C5H13KN2O9P2 (P-1): theory against experiment

Volume. Measurements give 9.85 Å³/atom (295 K, diffraction). Calculations give 9.38 Å³/atom with r2SCAN+rVV10.